First-principles data

- tetragonal Pt$_2$Au [I4/mmm]: HSE06 hybrid DFT lowest optical phonon at the zone centre (negative if imaginary) 83.25 cm⁻¹
- cubic titanium monoaluminide [Pm$\bar{3}$m], on the lattice of FeAl: r2SCAN+SOC density of states within about 0.2 eV of the Fermi level 0.615 states/eV per atom
- orthorhombic palladium diselenide [Pbca], -2% uniaxial strain along [100]: DFT (PBEsol) volume 19.3 Å³/atom [measured: unstrained PdSe2 (Pbca): volume 21.20 Å³/atom (diffraction)]
- TaNbC2 [P-6m2]: HSE06 hybrid DFT calculated band gap 0.00 eV
- orthorhombic InGaCdO$_4$ [Imma], on the lattice of InGaZnO4: r2SCAN meta-GGA mean distance to the nearest neighbour 1.998 Å, mean distance from the Cd site to its 4 nearest neighbours 2.098 Å
- orthorhombic aluminium antimonate [Cmmm]: HSE06 hybrid DFT (remark: doubtful: it includes the strain energy of another functional's geometry) formation energy -2.19 eV/atom
- CaMg3Si2 [Pn-3m]: PET-OMAD-S (machine-learned potential) mean lattice thermal conductivity at 300 K 2.789 W/(m K), mean lattice thermal conductivity at 300 K with a single isotope of each element 2.821 W/(m K)
- Ga2SeTe2 [Imm2], at 4 GPa: r2SCAN meta-GGA (remark: without LO-TO splitting) highest zone-center phonon 279 cm-1
- rhombohedral NiGaSb [R$\bar{3}$m]: DFT-LDA density of states within about 0.2 eV of the Fermi level 0.427 states/eV per atom
- trigonal MgCd$_2$Zn$_3$S$_6$ [P3m1]: MACE-MPA-0 (machine-learned potential) elastic constant C44 16.33 GPa, Poisson's ratio (Hill average) 0.338, longitudinal speed of sound in a polycrystal 4.720 km/s, transverse speed of sound in a polycrystal 2.334 km/s, elastic Debye temperature 275.7 K
- trigonal Li$_3$O [P$\bar{3}$1m]: r2SCAN meta-GGA density of states within about 0.2 eV of the Fermi level 0.103 states/eV per atom
- tetragonal Ta$_2$AsPO$_{10}$ [P$\bar{4}$m2]: WC (remark: doubtful: it includes the strain energy of another functional's geometry) energy of mixing from TaPO5 and TaAsO5 in the P4/nmm structure 13.93 meV/atom
- L12 Fe$_3$Ga, -2% biaxial strain in the (001) plane: r2SCAN meta-GGA (remark: without LO-TO splitting) highest zone-center phonon 319 cm-1
- monoclinic K$_4$InI$_3$Br$_2$ [C2/m]: r2SCAN meta-GGA highest zone-centre vibration of the computed cell 127.3 cm⁻¹, energy of mixing from K4InBr5 and K4InI5 in the I4/m structure 8.477 meV/atom
- triclinic ordered H$_2$Mg$_{0.5}$Cd$_{0.5}$O$_2$ [P1]: mTASK (remark: doubtful) hole mass (harmonic mean over directions) 1.536 m_e
- orthorhombic CaPdRuSiGe [C222$_1$]: SCAN density of states within about 0.4 eV of the Fermi level 0.356 states/eV per atom, energy of mixing from CaPdRuGe2 and CaPdRuSi2 in the I-4m2 structure -2.818 meV/atom
- trigonal ordered MoS$_{0.5}$Te$_{1.5}$ [P$\bar{3}$m1], -1% biaxial strain in the (0001) plane: DFT-LDA volume 21.8 Å³/atom
- rhombohedral Ga$_5$AlP$_2$As$_4$ [R3], +2.4% uniaxial strain along [1-100]: DFT (PBEsol) lowest optical phonon at the zone centre (negative if imaginary) 60.38 cm⁻¹
- cubic Mn$_3$Ga [Fm$\bar{3}$m]: PBEsol+SOC density of states within about 0.2 eV of the Fermi level 1.226 states/eV per atom, largest spin moment on one atom 3.483 μB, largest orbital moment on one atom, in size 0.018 μB [measured: Mn3Ga (D0_22, I4/mmm): ordered moment 3.29 μB (for Mn, 2b site, total magnitude, tilted 21 deg from c-axis, neutron diffraction)]
- tetragonal Ti$_3$Co$_2$Cu [P4/mmm]: optPBE-vdW density of states within about 0.4 eV of the Fermi level 1.242 states/eV per atom, spin polarisation near the Fermi level 9.88 %, largest spin moment on one atom 0.651 μB
- cubic Hf$_3$VC$_4$ [Pm$\bar{3}$m]: PET-OMAD-S (machine-learned potential) shear modulus (Hill average) 162.0 GPa, Young's modulus (Hill average) 396.6 GPa, elastic constant C11 539.9 GPa, elastic constant C12 89.25 GPa, elastic constant C44 129.6 GPa, Poisson's ratio (Hill average) 0.224
- orthorhombic Ta$_3$Mo$_5$ [Cmmm]: HSE06 hybrid DFT density of states within about 0.2 eV of the Fermi level 0.391 states/eV per atom
- trigonal Ca$_3$Cu$_2$Zn$_2$P$_4$ [P$\bar{3}$m1]: HISS calculated band gap 1.02 eV
- Ca3AuN [Pm-3m], +2.4% uniaxial strain along [001]: DFT (PBEsol) volume 22.0 Å³/atom [measured: unstrained Ca3AuN (Pm-3m): volume 22.42 Å³/atom (diffraction)]